First-principles data

Calculations on HfInN2 (space group P4/mmm) with GGA-PBEsol yield a theoretical bandgap energy of 0.0 eV.

With HSE06 hybrid DFT, we obtain for HgZn4Te5 (space group R3m) a theoretical bandgap energy of 1.3 eV.

With r2SCAN meta-GGA, we obtain for Ba2MgS3 (space group Immm, no. 71) (remark: without LO-TO splitting) a highest optical phonon frequency at Γ of 259 cm^-1.

Calculations on TiPdCu (space group I4mm, no. 107) with HSE06 hybrid DFT yield a density of electronic states g(E) within roughly 0.2 eV on either side of the Fermi level of 0.353 states/eV per atom and an average v_F of 4.727 10⁵ m/s.

With DFT-LDA, we obtain for SrTe (space group P63/mmc) (-1.2% uniaxial strain along [11-20]) a theoretical bandgap energy of 1.7 eV. In the lab, unstrained SrTe (Fm-3m) shows a smallest direct gap of 3.6 eV (optical spectroscopy).

Calculations on α-ZnP2 (space group P43212) (-2.25% uniaxial strain along [001]) with GGA-PBEsol (remark: without LO-TO splitting) yield a highest optical phonon frequency at Γ of 479 cm^-1.

Calculations on ZnInAlSe2S2 (space group C2) with DFT-LDA yield a volume per atom of 23 Å3/atom.

With HSE06 hybrid DFT, we obtain for Ba3SrCl4Br4 (space group I4mm, no. 107) (remark: doubtful: it includes the strain energy of another functional's geometry) an alloy formation enthalpy from the P4/nmm parent compounds SrClBr and BaClBr of 4.212 meV per atom.